DFT results

crystal & space group & system & expt. & theory & remark & result \\
\hline
Janus SnSSe & - & - & - & LAK & - & calculated smallest direct gap 2.088 eV \\
SrMnNi2Au2 & Pnma & - & - & PBE & - & volume 19 Å³ per atom \\
Pb$_2$BiPS$_6$ & C2/m & - & - & PBE & - & volume 24 Å³ per atom \\
cubic lead hafnate & - & under an applied pressure of 2 GPa & PbHfO3 (perovskite, Pbam) at ambient pressure: band gap 3.4 eV (optical measurement) & HSE06@PBE & - & calculated band gap 3.5 eV \\
MgZn2S3 & Imm2 & - & - & LDA & - & density 3.525 g/cm³; mean distance to the nearest neighbour 2.317 Å; lattice constant a 3.811 Å; lattice constant b 11.47 Å; lattice constant c 5.417 Å; mean distance from the S site to its 4 nearest neighbours 2.341 Å \\
ordered Ga$_{0.5}$Al$_{1.5}$O$_3$ & Cm & - & - & PBEsol & doubtful: it includes the strain energy of another functional's geometry & energy of formation -2.8 eV per atom \\
KLaHfSnO6 & P4mm & +2.4% biaxial strain in the (001) plane & - & PBEsol & - & lattice constant a 4.162 Å; lattice constant c 8.062 Å; density 6.793 g/cm³; mean distance to the nearest neighbour 2.208 Å; shortest distance from O to its first shell of neighbours 2.001 Å; longest distance from O to its first shell of neighbours 2.103 Å \\
Nb$_5$C$_2$N$_3$ & R$\bar{3}$m & - & - & r2SCAN & doubtful & density of states within about 0.2 eV of the Fermi level 0.386 states/eV per atom \\